Computed values

Task: estimate the PBEsol result for the (11-20) surface plane of ilmenite-type lithium metaniobate (10.4 Å film).
Answer: surface energy per unit area 0.99 J/m²

Q: What does PBE give for the (001) surface of θ-Al2O3 (space group C2/m) (10.9 Å film)?
A: The VBM depth below vacuum is 6.62 eV.

Task: estimate the PET-OMat-S (machine-learned potential) result for B-site C in hexagonal rhenium diboride (1 in 16).
Answer: ΔE_sub 1.70 eV

Task: estimate the r2SCAN result for Si-site Al (next to 4 Si and 8 Ti) in ordered TiSi0.75Ge0.25 (space group #69) (16.7% Al).
Answer: lattice parameter a 7.423 Å, cell length b 7.649 Å, lattice parameter c 8.428 Å, average distance from the impurity site to the 12 nearest atoms 2.775 Å and ΔV/V (per-atom volumes) 0.741 %

Q: What does r2SCAN give for Ti2LaKO6 (space group #121) (remark: doubtful)?
A: The effective mass of electrons is 1.13 m_e.

Task: estimate the PBEsol result for RuFe2Ni3 (space group P4/mmm).
Answer: lattice parameter a 2.501 Å, lattice parameter c 10.77 Å, theoretical density 9.577 g/cm³, mean nearest-neighbour (NN) spacing 2.491 Å and minimum interatomic distance 2.480 Å

Q: What does PET-MAD-S 1.6 (machine-learned potential) give for Y3Th (space group Pm-3m)?
A: The B_0 is 35 GPa.

Task: estimate the PBE result for SnZrSi2O8 (space group #71).
Answer: theoretical density 5.246 g/cm³, mean nearest-neighbour (NN) spacing 1.859 Å, lattice parameter a 5.939 Å, cell length b 6.405 Å, lattice parameter c 6.559 Å and average distance from Sn to its 6 nearest neighbors 2.081 Å

Q: What does PBE+rVV10L give for the (100) surface of CuBiOTe (space group P4/nmm) (8.0 Å film) (remark: doubtful: it includes the strain energy of another functional's geometry)?
A: The surface energy per unit area is 0.52 J/m².

Q: What does r2SCAN give for Al substituting for Si (site 3 of 5) in Sn2Si5Ge7 (space group Cm) (1 in 15) (remark: doubtful)?
A: The ΔE_sub is -0.27 eV.

Q: What does B3LYP+D4 give for the (11-20) surface plane of ordered Cd0.5Hg0.5Te (space group #156) (9.2 Å film)?
A: The theoretical band gap is 2.17 eV.

Q: What does PBE give for RuWO5 (space group Pm)?
A: The mean density of states in a window of roughly ±0.4 eV centred on E_F is 0.274 states/eV per atom.

Q: What does r2SCAN give for the (11-20) surface plane of beta-potassium bismuth disulfide (4.2 Å film)?
A: The surface energy per unit area is 0.24 J/m².

Q: What does rev-vdW-DF2 give for Mo-site Nb in ε-molybdic anhydride (1 in 8)?
A: The lattice parameter a is 3.863 Å, the cell length b is 3.732 Å, the lattice parameter c is 7.297 Å, the average distance from the impurity site to the 4 nearest atoms is 1.924 Å and the ΔV/V (per-atom volumes) is 0.299 %.

Q: What does PBEsol give for the (10-10) surface of wurtzite GaP (space group P63mc) (13.2 Å film)?
A: The VBM depth below vacuum is 5.28 eV.
In the lab, GaP (F-43m) shows an ionisation energy of 5.83 eV (photothreshold).

Task: estimate the PBEsol result for the (100) surface plane of TaTi (space group #65) (9.7 Å film).
Answer: theoretical band gap 0.00 eV

Task: estimate the PBEsol result for the (10-10) surface plane of Al3NbTi2 (space group #164) (7.8 Å film).
Answer: mean nearest-neighbour (NN) spacing 2.651 Å, slab thickness between the outermost nuclei 6.649 Å and minimum interatomic distance 2.605 Å

Task: estimate the PBE result for caesium tin bromide (space group #166).
Answer: atomic volume 40.9 Å³ per atom

Task: estimate the PBEsol result for Ge2Sb2S2Te3 (space group Cm).
Answer: heat of formation -0.09 eV/atom

Task: estimate the PBEsol result for a neutral Si vacancy (site 5 of 5) in ordered Si0.5Ge0.5 (space group #8) (30-atom cell, Si-rich).
Answer: defect formation energy 2.78 eV

Q: What does PBEsol give for P substituting for Se in a sheet of MoSe2 (4.17% P) (remark: doubtful)?
A: The workfunction is 5.40 eV.

Q: What does r2SCAN give for CuAu-I-type MnPt?
A: The theoretical band gap is 0.00 eV.
In the lab, it shows a band gap of 0 eV (metallic, no gap).

Task: estimate the LDA result for D03 NiFe3.
Answer: total magnetic moment per atom 2.06 μB per atom

Q: What does SevenNet-0+D3(BJ) (machine-learned potential) give for a neutral F interstitial in Ca3SnSe4 (space group Pmmm) (32-atom cell, from the pure elements)?
A: The defect formation energy is -3.25 eV.

Q: What does HSEsol give for ordered Al0.75Ga0.25P0.25As0.5Sb0.25 (space group #8) (remark: doubtful: it includes the strain energy of another functional's geometry)?
A: The mixing energy relative to Ga4PAs2Sb and Al4PAs2Sb in the Cm structure is 1.311 meV/atom.

Q: What does revPBE+D3(BJ) give for the (010) surface plane of ordered In0.25Ga0.75P0.5As0.5 (space group #8) (6.0 Å film)?
A: The VBM depth below vacuum is 5.00 eV.

Task: estimate the PBEsol result for ordered ZnS0.75Se0.25 (space group #8).
Answer: lattice parameter a 14.23 Å, cell length b 3.833 Å, lattice parameter c 6.637 Å, theoretical density 4.529 g/cm³, mean nearest-neighbour (NN) spacing 2.335 Å and interaxial angle β in the conventional cell 117.8 deg

Task: estimate the PBEsol result for the (110) surface plane of NbTiCN (space group #123) (4.4 Å film) (remark: doubtful: it includes the strain energy of another functional's geometry).
Answer: surface energy per unit area 1.71 J/m²

Task: estimate the r2SCAN result for the (100) surface plane of osmium(IV) sulfide (space group #58) (13.5 Å film).
Answer: surface energy per unit area 2.22 J/m²

Q: What does PBEsol give for VTiO4 (space group #65)?
A: The lattice parameter a is 6.441 Å, the cell length b is 6.502 Å, the lattice parameter c is 2.877 Å, the theoretical density is 4.488 g/cm³, the mean nearest-neighbour (NN) spacing is 1.920 Å and the minimum interatomic distance is 1.911 Å.

Task: estimate the rev-vdW-DF2 result for PbGeO2 (space group #7).
Answer: directionally averaged hole effective mass (harmonic mean) 1.546 m_e

Q: What does PBEsol give for the (101) surface plane of AlTh2 (space group #140) (11.2 Å film)?
A: The surface energy per unit area is 1.42 J/m².